We ran PBEsol on Li₂H₄O₂BrCl [P2₁/m, monoclinic] and found that its static εr is 9.9.
We ran SevenNet-l3i5 (machine-learned potential) on a nanosheet of Sn₃S₃TeSe₂ (remark: doubtful: the cell and its end members may not have kept one structure) and found that its alloy formation energy referenced to the corresponding SnSSe and SnSTe sheets is 4.802 meV atom⁻¹.
When ZnCdS2 [P-4m2] is calculated with PBE, the Debye temperature from elastic constants is 274.3 K.
When a Ga atom occupying a Fe lattice site (Ga(Fe)) in Ni₃Fe [I4/mmm, tetragonal] (substitution level 1/8) is calculated with PBEsol, the D(E) averaged from about 0.4 eV below to about 0.4 eV above EF is 0.996 states/eV per atom, the spin polarisation of the electronic states near the Fermi level is -49.91 %, the total spin magnetic moment of the cell is 31.86 Bohr magnetons and the largest on-site spin moment is 2.739 Bohr magnetons.
When Nb₄VS₈ [P6₃/mmc, hexagonal] is calculated with PBEsol, the largest on-site spin moment is 1.397 Bohr magnetons.
Experiment gives bulk InTe (tetragonal TlSe-type, I4/mcm) a band gap of 0.4 eV (77 K, scanning tunnelling spectroscopy). We ran PBEsol on a (101)-oriented surface of indium(II) telluride (InTe) [I4/mcm, tetragonal] (5.4 Å thick film) and found that its calculated band-gap energy is 0.56 eV.
When TiTaGe₂Si₂ [C2, monoclinic] is calculated with PBEsol, the D(E) averaged from about 0.2 eV below to about 0.2 eV above EF is 0.283 states/eV per atom.
We ran PBEsol on a Bi atom occupying a W lattice site (Bi(W)) in NbWSe₄ [P6̄m2, hexagonal] (substitution level 1/4) (remark: doubtful) and found that its D(E) averaged from about 0.4 eV below to about 0.4 eV above EF is 0.575 states/eV per atom.
When HfWN₂ [P6̄, hexagonal] is calculated with MACE-MPA-0 (machine-learned potential), the mean atomic volume is 11.5 Å3/atom.
When ordered In₀.₂Ga₀.₈P [Cm, monoclinic] is calculated with PET-MAD-S 1.6 (machine-learned potential), the lowest zone-center optical phonon frequency (negative if imaginary) is 70.35 1/cm.
We ran r2SCAN on a nanosheet of BiSbGa₂Te₆ [Pm, monoclinic] (layer number N = 1) (remark: doubtful) and found that its IP is 4.95 eV.
We ran LDA (VWN) on hcp copper [P6₃/mmc, hexagonal] and found that its D(E) averaged from about 0.4 eV below to about 0.4 eV above EF is 0.317 states/eV per atom.
When Nb substituting for Zr (site 1 of 2) in HfZr2GeO8 [Pm] (1 in 4) is calculated with PBEsol, the unit-cell parameter a is 6.278 Å, the length of lattice vector b is 3.913 Å, the unit cell dimension c is 9.344 Å, the mean distance between the dopant and its 5 nearest neighbours is 1.977 Å and the atomic volume change ΔΩ/Ω0 is -1.202 %.
Experimentally, Mg0.25Zn0.75O (alloy, wurtzite, P63mc) has a band gap of 3.8 eV (film, 300 K, optical absorption). When ordered Mg₀.₂₅Zn₀.₇₅O [P3m1, trigonal] is calculated with HSE06@PBE, the calculated minimum direct energy gap is 2.878 eV.
When a (100)-oriented surface of CoNiSi₂ [Pmn2₁, orthorhombic] (9.5 Å thick film) is calculated with PW91, the electron work function is 4.72 eV.
We ran WC on cadmium germanium nitride (CdGeN₂) [P3m1, trigonal] and found that its D(E) averaged from about 0.2 eV below to about 0.2 eV above EF is 0.128 states/eV per atom.
We ran optB86b-vdW on a neutral Hf-site vacancy (V(Hf)) in t-hafnium(IV) oxide (periodic cell with 24 atoms) and found that its total spin magnetic moment of the cell is 4 Bohr magnetons and its largest on-site spin moment is 0.591 Bohr magnetons.
When the (11-20) surface of In4GaP3Sb2 [R3m] (8.5 Å film) is calculated with PBEsol, the calculated band-gap energy is 0.91 eV.
When a (111)-oriented surface of elemental rhodium (Rh) (6.5 Å thick film) is calculated with PBEsol, the nearest-neighbor distance averaged over all atoms is 2.630 Å, the film thickness measured between the outermost atomic centers is 4.258 Å and the shortest interatomic distance d_min is 2.630 Å.
We ran r2SCAN on a (112̄0)-oriented surface of scandium orthoaluminate (ScAlO₃) [R3̄, rhombohedral] (5.0 Å thick film) and found that its IP is 6.43 eV.
When HfZr2N3 [P-3m1] is calculated with LDA, the D(E) averaged from about 0.2 eV below to about 0.2 eV above EF is 0.297 states/eV per atom.
When a (101̄0)-oriented surface of Sn₃SSe₂ [P3̄m1, trigonal] (3.6 Å thick film) is calculated with LDA (remark: doubtful: it includes the strain energy of another functional's geometry), the γ_surf is 0.61 J m-2.
We ran vdW-DF on an In atom occupying a Sn lattice site (In(Sn)) in ordered Sn₀.₅Ge₀.₅Se₂ [P3̄m1, trigonal] (substitution level 1/4) (remark: doubtful: it includes the strain energy of another functional's geometry) and found that its substitution energy E_sub is 0.30 eV.
We ran BLYP on a (112̄0)-oriented surface of Ga₂CO [P3m1, trigonal] (6.7 Å thick film) (remark: doubtful: it includes the strain energy of another functional's geometry) and found that its γ_surf is 0.96 J m-2.